AlGaNAs (R3m, No. 160), +1.5% biaxial strain in the (0001) plane, other dimensions held | r2SCAN | DOS within ~0.2 eV of E_F: 0.113 states/eV per atom | total energy per atom referenced to zero strain: 4.912 meV/atom | average of the two in-plane principal stresses (tension taken as positive): 3.119 GPa
Sc2GaAl2N5 (C2/m) | rev-vdW-DF2 | conduction-band effective mass: 0.47 m0
8H-SiC (P63mc, No. 186), +1% biaxial strain in the (0001) plane | PBEsol | atomic volume: 10.5 Å³ per atom [experimental value: unstrained SiC (8-layer polytype, P63mc): volume = 10.34 Å³/atom (diffraction)]
PtHfS2Te2 (Pm, No. 6), +1% biaxial strain in the (001) plane | PBE (remark: doubtful) | DOS within ~0.2 eV of E_F: 0.121 states/eV per atom
rock-salt WC, -1.5% biaxial strain in the (110) plane, other dimensions held | PBE | DOS within ~0.2 eV of E_F: 0.505 states/eV per atom | total energy per atom referenced to zero strain: 12.72 meV/atom | average of the two in-plane principal stresses (tension taken as positive): -13.82 GPa
Al2Co3Ni3 (P-6m2, No. 187) | r2SCAN | magnetization M: 0.62 Bohr magnetons per atom
SiS2 (P21/c, No. 14) | PBE+D3(BJ) | structural energy difference relative to the Ibam form: -9.73 meV/atom
Ag5Pd5EuK (Cmm2, No. 35) | PET-OMat-S (machine-learned potential) | incompressibility: 73 GPa